DFT results

Within DFT-PBEsol, Cd3F2Br2Cl2 in Fmmm (+2% uniaxial strain along [010], other dimensions held) (remark: without LO-TO splitting) is found to have a highest Γ-point phonon frequency of 478 cm⁻¹. Within DFT (r2SCAN), gallium monophosphide (+1% uniaxial strain along [110]) (remark: without LO-TO splitting) is found to have a highest Γ-point phonon frequency of 362 cm⁻¹. In experiments on unstrained GaP (F-43m), the highest zone-centre phonon is 366 cm⁻¹ (300 K, infrared reflectivity). BeZn$_2$SSe$_2$ in P3m1, no. 156 was studied in PET-OMat-S (machine-learned potential), where its bulk modulus B$_0$ equals 64 GPa. BiAlS$_3$ in R3c, no. 161 was studied in HSE06@PBE, where its computed minimum direct band gap equals 2.481 eV. potassium metaniobate in Pm$\bar{3}$m, no. 221 (-0.75% biaxial strain in the (110) plane) was studied in DFT-PBE (remark: without LO-TO splitting), where its highest Γ-point phonon frequency equals 484 cm⁻¹. In experiments on unstrained KNbO3 (cubic, Pm-3m), the highest zone-centre phonon is 815 cm⁻¹ (1180 K, LO3 mode, IR reflectance). Within SevenNet-l3i5 (machine-learned potential), In$_2$SnO$_5$ in Pnma, no. 62 is found to have an average volume per atom of 14.9 Å3/atom. Within DFT-PBEsol, hexagonal InGaO$_3$ in P6$_3$/mmc, no. 194 (+1% biaxial strain in the (0001) plane) is found to have a lowest optical-branch frequency at the BZ center (negative for an imaginary mode) of 82.91 cm⁻¹, an average ε$_∞$ of 4.601 and a directionally averaged long-wavelength refractive index of 2.145. Within PW91, RhNiAl$_2$ in P4/mmm, no. 123 (+1.2% uniaxial strain along [001]) is found to have an electronic density of states near the Fermi level (within about 0.2 eV) of 0.429 states/eV per atom, an average Fermi velocity of 4.637 10⁵ m/s, a ΔE vs. the undeformed cell of 0.642 meV per atom and a stress along the uniaxial loading direction (positive for tension) of 1.539 GPa. Ge$_3$C in Pmn2$_1$, no. 31 was studied in PET-OMAD-S (machine-learned potential), where its bulk modulus B$_0$ equals 100 GPa. Within DFT-PBE, MgLa2CrO6 in R-3 is found to have an electronic density of states near the Fermi level (within about 0.2 eV) of 0.541 states/eV per atom and a spin polarization near the Fermi level of 100 %. actinium dihydride in Fm$\bar{3}$m, no. 225 (-2.25% uniaxial strain along [111]) was studied in DFT (r2SCAN), where its average volume per atom equals 17.0 Å3/atom. Within DFT-PBEsol, AgInPBr in I212121 (at 4 GPa) is found to have an average volume per atom of 25.2 Å3/atom. Within rSCAN, LaHgGa in P-6m2 is found to have an electronic density of states near the Fermi level (within about 0.2 eV) of 0.698 states/eV per atom and an average Fermi velocity of 4.400 10⁵ m/s. Within MACE-MPA-0 (machine-learned potential), Fe2CuNi5 in Pmmm (+0.5% biaxial strain in the (001) plane) is found to have a ΔE vs. the undeformed cell of 0.456 meV per atom and a mean in-plane stress (negative in compression) of 1.269 GPa. TaMoCo$_6$ in P4/mmm, no. 123 was studied in MACE-MPA-0 (machine-learned potential), where its lowest optical-branch frequency at the BZ center (negative for an imaginary mode) equals 116.5 cm⁻¹. Within HSE06+D3(BJ), Al$_4$PAs$_3$ in P$\bar{4}$3m, no. 215 is found to have a computed minimum direct band gap of 2.034 eV. Co6TiSiGe5 in P6mm was studied in DFT-PBEsol, where its electronic density of states near the Fermi level (within about 0.4 eV) equals 0.772 states/eV per atom, its spin polarization near the Fermi level equals -0.30 % and its maximum site-projected spin moment equals 0.129 Bohr magnetons. Li$_2$PdO$_2$ in C2/m, no. 12 was studied in DFT-PBE, where its theoretical density equals 4.789 g/cm^3, its mean nearest-neighbour distance equals 1.997 Å, its unit-cell edge length a equals 4.987 Å, its b lattice parameter equals 8.867 Å, its c lattice constant equals 4.951 Å and its lattice parameter β (conventional cell) equals 105.2 °. When Li2PdO2 (phase not stated) is measured, the density is 4.87 g/cm³ (orthorhombic). SnSi$_3$ in P3m1, no. 156 was studied in GFN1-xTB (tight binding) (remark: without LO-TO splitting), where its highest Γ-point phonon frequency equals 448 cm⁻¹. Ba$_2$HfSnSe$_6$ in P4/mmm, no. 123 (at 2.5 GPa) was studied in DFT-PBEsol, where its unit-cell edge length a equals 7.305 Å, its c lattice constant equals 5.144 Å, its theoretical density equals 6.326 g/cm^3, its mean nearest-neighbour distance equals 2.778 Å and its Ba-site bond length averaged over the 12 nearest neighbours equals 3.647 Å. Y$_7$GaN$_8$ in P$\bar{6}$m2, no. 187 was studied in DFT-PBEsol, where its theoretical density equals 5.161 g/cm^3, its mean nearest-neighbour distance equals 2.257 Å, its unit-cell edge length a equals 3.953 Å, its c lattice constant equals 19.12 Å and its Y-site bond length averaged over the 4 nearest neighbours equals 2.304 Å. Within SevenNet-l3i5 (machine-learned potential), La$_5$Sb$_3$ in P6$_3$/mcm, no. 193 is found to have an average volume per atom of 33.2 Å3/atom. MgZn$_2$O$_3$ in I$\bar{4}$m2, no. 119 (-2.4% biaxial strain in the (001) plane) was studied in DFT-PBEsol, where its average volume per atom equals 11.6 Å3/atom. Re3Fe3Pt2 in Amm2 (-4.5% uniaxial strain along [001]) was studied in DFT-PBEsol, where its average volume per atom equals 13.0 Å3/atom. Within DFT-PBEsol, Al4N3As in P3m1 is found to have an average volume per atom of 13.3 Å3/atom. Ti$_3$Ta$_2$Nb$_2$N$_7$ in R3m, no. 160 was studied in DFT-PBE, where its average volume per atom equals 10.3 Å3/atom. Cs$_2$CrMnF$_{10}$ in Pmc2$_1$, no. 26 was studied in PBE+U, where its average volume per atom equals 18.5 Å3/atom. rutile-type tungsten(IV) oxide was studied in DFT-PBEsol, where its average volume per atom equals 11.0 Å3/atom. In experiments on WO2 (P21/c), the volume is 11.09 Å³/atom (diffraction). Within DFT-PBE, MnRu$_3$ in Cmmm, no. 65 (on the lattice of MnFe3) is found to have an electronic density of states near the Fermi level (within about 0.2 eV) of 1.519 states/eV per atom, an average Fermi velocity of 3.310 10⁵ m/s, a spin polarization near the Fermi level of 15.95 % and a maximum site-projected spin moment of 1.559 Bohr magnetons. Within DFT-PBEsol, Y$_2$Sc$_2$InN$_5$ in I4mm, no. 107 (+2% biaxial strain in the (001) plane, other dimensions held) is found to have a ΔE vs. the undeformed cell of 12.73 meV per atom and a mean in-plane stress (negative in compression) of 7.700 GPa. Within EAM (force field), TiMo in C2/m, no. 12 (+0.75% uniaxial strain along [001]) is found to have an average volume per atom of 16.5 Å3/atom. Within MACE-MPA-0 (machine-learned potential), CdZnO$_2$ in Cm, no. 8 (-1.5% biaxial strain in the (001) plane) is found to have a ΔE vs. the undeformed cell of 2.403 meV per atom and a mean in-plane stress (negative in compression) of -1.783 GPa.